{"compound": "TiFe", "space_group": "Cmmm", "expt.": "TiFe (Pm-3m): volume 13.18 Å³/atom (diffraction)", "method": "PBEsol", "volume [Å³ per atom]": 12.6}
{"compound": "PbBiO2F", "space_group": "No. 11", "method": "PBEsol", "volume [Å³ per atom]": 18.1}
{"compound": "orthorhombic LaScO3", "expt.": "volume 13.31 Å³/atom (diffraction)", "method": "HSE06", "volume [Å³ per atom]": 13.3}
{"compound": "ordered Mg0.5Zn0.5Se", "space_group": "No. 26", "method": "PET-MAD-S 1.6 (machine-learned potential)", "volume [Å³ per atom]": 24.5}
{"compound": "AgMg3Zn2", "space_group": "No. 38", "method": "HSE06", "volume [Å³ per atom]": 18.2}
{"compound": "SrLaPd2Sb2", "space_group": "No. 164", "method": "OFR2", "volume [Å³ per atom]": 25.8}
{"compound": "ZrV2N3", "space_group": "No. 123", "method": "r2SCAN+rVV10", "volume [Å³ per atom]": 10.3}
{"compound": "NbZn2Mg", "space_group": "No. 123", "method": "optB86b-vdW", "volume [Å³ per atom]": 16.1}
{"compound": "chalcopyrite MgSnP2", "method": "PET-OMAD-S (machine-learned potential)", "volume [Å³ per atom]": 24.8}
{"compound": "TiNi2", "space_group": "No. 63", "system": "-1% uniaxial strain along [010]", "method": "MEAM (force field)", "remark": "doubtful: it relaxed to a cell whose proportions differ from the given one's by over 8%", "volume [Å³ per atom]": 12.8}
{"compound": "Ca3SiO", "space_group": "No. 74", "system": "-2% biaxial strain in the (001) plane", "expt.": "unstrained Ca3SiO (Pnma): volume 20.98 Å³/atom (diffraction)", "method": "r2SCAN", "volume [Å³ per atom]": 20.1}
{"compound": "Zr2Ni2AlSb", "space_group": "No. 122", "method": "PBEsol", "volume [Å³ per atom]": 17.8}
{"compound": "BiInTe2", "space_group": "No. 166", "method": "PBEsol", "volume [Å³ per atom]": 32.2}
{"compound": "Y3AlN", "space_group": "No. 221", "method": "PET-OMAD-S (machine-learned potential)", "volume [Å³ per atom]": 21.1}
{"compound": "ordered Li0.5Na0.5AlS2", "space_group": "No. 82", "method": "PET-MAD-S 1.6 (machine-learned potential)", "volume [Å³ per atom]": 21.5}
{"compound": "ordered Ca2SiSe3.5S0.5", "space_group": "No. 6", "system": "+1.6% biaxial strain in the (100) plane", "method": "PET-OMAD-S+D3(BJ) (machine-learned potential)", "volume [Å³ per atom]": 23.7}
{"compound": "KMgBi", "space_group": "P4/nmm", "system": "at 2 GPa", "method": "r2SCAN", "volume [Å³ per atom]": 31.2}
{"compound": "CsIF6", "space_group": "R-3", "method": "vdW-DF3-opt2", "volume [Å³ per atom]": 18.4}
{"compound": "Ba3Al2MoO9", "space_group": "P-3m1", "method": "B3LYP+SOC", "volume [Å³ per atom]": 12.7}
{"compound": "Al4P3Sb", "space_group": "Amm2", "system": "-1.2% uniaxial strain along [100]", "method": "r2SCAN", "volume [Å³ per atom]": 22.4}
{"compound": "alpha-cristobalite SiO2", "space_group": "P41212", "expt.": "volume 14.11 Å³/atom (10 K, diffraction)", "method": "r2SCAN-L", "volume [Å³ per atom]": 13.9}
{"compound": "ordered PbSi0.5Ge1.5", "space_group": "No. 8", "system": "at 6 GPa", "method": "PET-OMat-S (machine-learned potential)", "volume [Å³ per atom]": 26.0}
{"compound": "CaLaNb2O6", "space_group": "No. 155", "method": "r2SCAN", "volume [Å³ per atom]": 12.8}
{"compound": "Zn4SSe3", "space_group": "Pmmm", "method": "PBEsol", "volume [Å³ per atom]": 17.7}